When Ga2As2Se3Te3 (P2/m) (+1% uniaxial strain along [010], other dimensions held) is calculated with r2SCAN, the calculated bandgap energy is 0.0 eV.
When Pt10NbTi (C2/m) is calculated with SevenNet-l3i5 (machine-learned potential), the bulk modulus B is 231 GPa.
When Bi2TiSb (Cmc2_1) is calculated with HSE06, the calculated bandgap energy is 0.0 eV.
When Al3CuRh (I4mm) is calculated with PBEsol+DMFT, the calculated bandgap energy is 0.0 eV.
We ran HSE06 on HfMnIr2 (Fm-3m) and found that its N(E) within ~0.2 eV of EF is 0.124 states/eV per atom, its electron spin polarization in an energy window around EF is 93.95 %, its arithmetic mean of the Voigt and Reuss shear moduli is 88.61 GPa, its Young's modulus (Voigt–Reuss–Hill average) is 234.1 GPa, its C11 is 281.4 GPa and its C12 is 186.5 GPa.
We ran PBEsol on Hf2GeSiO8 (P-4m2) (+0.5% biaxial strain in the (001) plane) and found that its harmonic average of the effective mass of holes over crystal directions is 3.068 m_0, its E_strained − E_unstrained is 0.448 meV atom⁻¹ and its average in-plane stress (σxx + σyy)/2 (tensile > 0) is 1.467 GPa.
We ran PBEsol+D3(BJ) on BiMgKI6 (P312) (+1.5% biaxial strain in the (0001) plane, other dimensions held) and found that its calculated bandgap energy is 2.8 eV.
We ran PBEsol on MoV2O8 (Cmm2) and found that its V/N is 13 Å3/atom. Experiment gives MoV2O8 (Cmm2) a volume of 13.18 Å³/atom (diffraction).
We ran HSE06 on CaSrBa2Se3S (C2/m) (C2/m order with 42% unlike pairs) and found that its calculated bandgap energy is 2.8 eV.
We ran B3LYP on Hg3AsCl2Br (Pm) and found that its calculated Eg^dir is 1.299 eV.
When FeI4 (I-42m) is calculated with r2SCAN+D3(BJ), the N(E) within ~0.2 eV of EF is 0.814 states/eV per atom, the electron spin polarization in an energy window around EF is 78.15 % and the largest atomic spin magnetic moment is 3.552 μ_B.
When C2H3CuClN (P2_1/m) is calculated with r2SCAN+D3(BJ), the average distance from the Cu site to the atoms in its nearest-neighbour shell is 1.808 Å.
When Pb2KF5 (I4/mmm) is calculated with rev-vdW-DF2 (remark: without LO-TO splitting), the highest-frequency Γ mode without LO–TO splitting is 372 cm^-1.
We ran r2SCAN-L on L10 NiPt (P4/mmm) (+1.2% biaxial strain in the (100) plane) and found that its V/N is 14 Å3/atom.
We ran r2SCAN on Hf3Co2Ge4 (C2/m) and found that its N(E) within ~0.2 eV of EF is 0.533 states/eV per atom.
When GaMn4Sr2Si3 (Amm2) is calculated with PET-OMat-S (machine-learned potential), the arithmetic mean of the Voigt and Reuss shear moduli is 43.40 GPa, the Young's modulus (Voigt–Reuss–Hill average) is 100.8 GPa, the Poisson's ratio νH in the Hill approximation is 0.161, the vL (polycrystal) is 4.649 km/s, the shear sound speed (polycrystalline) is 2.955 km/s and the ΘD (elastic) is 366.8 K.
When Fe4PtNi (P6/mmm) (+2% biaxial strain in the (0001) plane) is calculated with PBEsol, the lattice strain Δd/d0 of the (0001) planes is -0.656 %.
We ran r2SCAN on Al4Pt3IrTa4 (Amm2) (at 10 GPa) and found that its V/N is 15 Å3/atom.
When ZnCoFe (P6_3/mmc) is calculated with PET-OMat-S (machine-learned potential), the C44 is 13.49 GPa and the Poisson's ratio νH in the Hill approximation is 0.384.
We ran PBEsol on RbLiGeF6 (P312) and found that its C33 is 47.56 GPa, its C44 is 15.24 GPa, its Poisson's ratio νH in the Hill approximation is 0.296, its vL (polycrystal) is 3.818 km/s, its shear sound speed (polycrystalline) is 2.057 km/s and its ΘD (elastic) is 274.4 K.
We ran HSE06 on SrLa2ZrO6 (R-3) (remark: doubtful: it includes the strain energy of another functional's geometry) and found that its enthalpy of formation is -3.4 eV per atom.
When HfNbMoS6 (R3) is calculated with HSE06 (remark: not the ground state), the total magnetic moment per atom is 0.3 μ_B/atom.
When YC2 (C2/m) is calculated with r2SCAN+SOC, the N(E) within ~0.2 eV of EF is 0.098 states/eV per atom.
When CaSbAsO6 (P-31m) (on the lattice of SrSbAsO6) is calculated with OFR2 (remark: doubtful), the harmonic average of the effective mass of holes over crystal directions is 5.198 m_0.
We ran PBEsol on PdCo2Si2 (P4/mbm) and found that its V/N is 11 Å3/atom.
When SnIn3Au3Co (Pmm2) (no spin) is calculated with r2SCAN, the N(E) within ~0.4 eV of EF is 0.545 states/eV per atom.
We ran v2-sregTM on AgY3O (P4/mbm) (on the lattice of Y3CuO) and found that its N(E) within ~0.2 eV of EF is 0.709 states/eV per atom.
When VZr5C6 (C2/m) is calculated with BEEF-vdW, the calculated bandgap energy is 0.0 eV.
We ran MACE-MPA-0 (machine-learned potential) on InGa6P7 (R3m) and found that its min. optical phonon freq. at Γ (imag. as negative) is 39.36 cm^-1.
When Co4Cu3 (I4/mmm) (-3% uniaxial strain along [100]) is calculated with MACE-MPA-0 (machine-learned potential), the E_strained − E_unstrained is 7.119 meV atom⁻¹ and the longitudinal stress in uniaxial tension (+) or compression (−) is -7.035 GPa.
When WMoS4 (P-6m2) is calculated with r2SCAN+D3(BJ), the V/N is 18 Å3/atom.
When Zn7MgSe8 (I-42m) is calculated with PBE0-1/3, the calculated Eg^dir is 3.700 eV.